Simulation summary

Mg2Ni4SnSb in P4/mmm; r2SCAN; bulk modulus 129 GPa
rhombohedral MgHf(BO₃)₂ in R-3; r2SCAN; bulk modulus 152 GPa
La3Ni in Pnma; PBEsol; bulk modulus 38 GPa
tetragonal ZnIn₂SnP₄ in P-42m; r²SCAN+rVV10; bulk modulus 73 GPa
spinel CdRh₂O₄; r2SCAN; bulk modulus 189 GPa
tetragonal RuRh₂Si₄ in I4₁/a; r2SCAN; bulk modulus 205 GPa
trigonal LiAlSi₇As₂ in P-3m1; r2SCAN; bulk modulus 65 GPa
monoclinic Rb₄SnO₄ in P2₁/c; r2SCAN; bulk modulus 29 GPa
tetragonal TcGa₂Sn in P4₂/mnm; r²SCAN+rVV10; bulk modulus 114 GPa
orthorhombic Be₂SiO₄ in Pmn2₁; r2SCAN; bulk modulus 139 GPa; vs expt.: Be2SiO4 (R-3): bulk modulus 212.8 GPa (isotropic average of measured elastic constants)
rhombohedral Ca₃YO₄ in R-3m; r2SCAN; bulk modulus 127 GPa
YTi3O6 in Ia-3; r²SCAN+U; bulk modulus 181 GPa
zinc blende ZnS; r2SCAN; bulk modulus 78 GPa; vs expt.: bulk modulus 76.6 GPa (β)
cubic TiTa₃ in Fm-3m; r2SCAN; bulk modulus 169 GPa
Zr2B3 in Cmcm; r2SCAN; bulk modulus 208 GPa
ZnIn3AsSe4 in R3m; r²SCAN+rVV10; bulk modulus 30 GPa
RhIr3Sb4Se4 in R3; r2SCAN; bulk modulus 137 GPa
CdAs2 in C2221; r2SCAN; bulk modulus 43 GPa
1T-TaSe₂ in P-3m1; LDA; bulk modulus 51 GPa; vs expt.: TaSe2 (phase not stated): bulk modulus 44 GPa
tetragonal Al₄SnSb₂Se in I-42m; r2SCAN; bulk modulus 54 GPa
monoclinic Ag₂Zn₂Fe(PO₄)₃ in C2/c; r²SCAN+U; bulk modulus 132 GPa
Na5Cu3Ti4O12 in C2/m; r²SCAN+U; bulk modulus 115 GPa
MnTiGeO5 in P-1; r²SCAN+U; bulk modulus 120 GPa
orthorhombic Ca₄MgS₅ in Immm; r2SCAN; bulk modulus 64 GPa
Cu3In in P63/mmc; LDA; bulk modulus 145 GPa
triclinic Nb₂VO₄ in P1; r²SCAN+U; bulk modulus 150 GPa
ScSbTe3 in R3m; r²SCAN+rVV10; bulk modulus 33 GPa
trigonal SrCdO₂ in P3m1; r2SCAN; bulk modulus 90 GPa
hexagonal PbTe in P6₃/mmc; r²SCAN+rVV10; bulk modulus 44 GPa; vs expt.: PbTe (cubic, Fm-3m): bulk modulus 40.9 GPa (302 K)
tetragonal Mg₂ZnN₂ in I4/mmm; r2SCAN; bulk modulus 92 GPa
monoclinic SbSe in P2₁/m; r²SCAN+rVV10; bulk modulus 28 GPa
rhombohedral SrGa₂N₂ in R-3m; r2SCAN; bulk modulus 122 GPa